Computed values

Crystal, Space group, Case, Functional, Remark, Highest Γ-point phonon frequency [cm^-1], experiment
Ga2SeS, P-3m1, -, MACE-MPA-0+D3(BJ) (machine-learned potential), without LO-TO splitting, 323, "GaSe0.5S0.5 (alloy, layered hexagonal, P63/mmc): highest zone-centre phonon = 340 cm⁻¹ (Raman spectroscopy)"
AlB2-type scandium diboride, P6/mmm, -, CHGNet 0.3.0 (machine-learned potential), without LO-TO splitting, 569, -
AlB2-type yttrium diboride, P6/mmm, +1% biaxial strain in the (0001) plane, PET-MAD-S 1.6 (machine-learned potential), without LO-TO splitting, 566, -
cubic platinum silicide (PtSi), P2₁3, -, SevenNet-0 (machine-learned potential), without LO-TO splitting, 260, -
Li3AgF4, R-3m, -, SevenNet-l3i5+D3(BJ) (machine-learned potential), without LO-TO splitting, 554, -
cubic ordered Ta₀.₅Nb₀.₅Mo₂, F4̄3m, -, SevenNet-0 (machine-learned potential), without LO-TO splitting, 269, -
B2 CoFe, Pm3̄m, -, PBE, without LO-TO splitting, 241, -
Sc2GaN3, I4/mmm, -2.4% uniaxial strain along [001], PET-OMat-S (machine-learned potential), without LO-TO splitting, 699, -
rhombohedral ordered HgS₀.₅Se₀.₅, R3m, on the lattice of Pb2SSe, MACE-MPA-0 (machine-learned potential), without LO-TO splitting, 185, -
rhombohedral SnZrPb₂O₆, R3m, -, MACE-MPA-0+D3(BJ) (machine-learned potential), without LO-TO splitting, 744, -
Cd2AsBr, P3m1, -, PBEsol+D3(BJ), without LO-TO splitting, 208, -
orthorhombic ordered Mg₀.₇₅Zn₀.₂₅O, Cmmm, "-2.4% uniaxial strain along [010], other dimensions held", PET-OMat-S (machine-learned potential), without LO-TO splitting, 569, -
tetragonal Ru₂MoTi, P4/mmm, -, PBE, without LO-TO splitting, 276, -
hexagonal diamond silicon, -, -, LDA, without LO-TO splitting, 515, "highest zone-centre phonon = 516 cm⁻¹ (4-layer polytype, powder, Raman at room temperature)"
trigonal AlGa₃NSb₃, P3m1, -, SevenNet-l3i5 (machine-learned potential), without LO-TO splitting, 530, -
tetragonal CoMnLi₂P₂, P4̄m2, -1% biaxial strain in the (001) plane, PBEsol, without LO-TO splitting, 431, -
cubic ordered Sn₀.₃₇₅Si₀.₆₂₅, P4̄3m, -, LDA, without LO-TO splitting, 436, -
Y2InN3, P-3m1, -, LDA, without LO-TO splitting, 571, -
Heusler Ni2MnSn, Fm-3m, -, CHGNet 0.3.0 (machine-learned potential), without LO-TO splitting, 137, -
cubic AgRe, Pm3̄m, -, RPBE, without LO-TO splitting, 188, -
rhombohedral magnesium silicon nitride (MgSiN₂), R3m, -, PBE+D3(BJ), without LO-TO splitting, 1049, "MgSiN2 (wurtzite-derived orthorhombic, Pna21): highest zone-centre phonon = 1026 cm⁻¹ (powder, Raman)"
HfVO4, P-4m2, -, PBE, without LO-TO splitting, 683, -
tetragonal ordered AlAs₀.₅Sb₀.₅, P4/mmm, at 2 GPa, PBEsol, without LO-TO splitting, 292, -
AgLiCl2, R-3m, -0.5% uniaxial strain along [0001], MACE-MPA-0+D3(BJ) (machine-learned potential), without LO-TO splitting, 290, -